DFT (r2SCAN) predicts that CaWN2 (P21/m) has a net magnetization of 0.00 Bohr magnetons per atom. hybrid DFT (HSE06) predicts that LiMg7V15AsO32 (Cm) has a V/N of 10.6 Å3/atom. DFT-PBEsol gives the (001) surface of HfPb (P4/nmm) an electron work function of 4.58 eV. DFT (r2SCAN) gives Eu6ClF13 (P21/m) a D_calc of 6.63 g cm⁻³, an energy relative to the most stable decomposition products of 29 meV atom⁻¹ and a cohesive energy of the solid of 5.38 eV atom⁻¹. DFT (r2SCAN) predicts that CaRh2B2 (Fddd) has a ΔE_f of -0.70 eV atom⁻¹. hybrid DFT (HSE06) gives La6WO12 (R-3) a calculated minimum vertical gap between the valence and conduction bands of 4.75 eV, a D_calc of 6.64 g cm⁻³ and an energy relative to the most stable decomposition products of -7 meV atom⁻¹. DFT (r2SCAN) gives a (001)-oriented surface of ordered Cd0.75Zn0.25O (Pmn21) a surface energy of 0.77 J/m^2. DFT (r2SCAN) predicts that AlSbO4 (P2/c) has a ΔE_f of -2.30 eV atom⁻¹. DFT (r2SCAN) predicts that Mg4PtF12 (P21212) has a bulk modulus B of 61 GPa. hybrid DFT (HSE06) predicts that RbAlSe2 (C2/c) has a calculated minimum vertical gap between the valence and conduction bands of 3.71 eV. r2SCANh gives NiGa15AlSn7O40 (P1) a D_calc of 5.80 g cm⁻³. DFT (r2SCAN) predicts that In8W7Se15S7 (P-3) has a ΔE_f of -0.71 eV atom⁻¹. r2SCAN+D4 gives TbGeSe3 (P21/c) a D_calc of 6.25 g cm⁻³ and an energy relative to the most stable decomposition products of 38 meV atom⁻¹. DFT (r2SCAN) gives Zr4GaSn3Po4 (P-42m) a ΔE_f of -0.61 eV atom⁻¹. r2SCAN+rVV10 gives OsSiS (Pmn21) a ΔE_f of -0.42 eV atom⁻¹. DFT (r2SCAN) gives SrTiO3 (R-3c) a V/N of 11.9 Å3/atom. As measured, SrTiO3 (Pm-3m) has a volume of 11.91 Å³/atom (diffraction).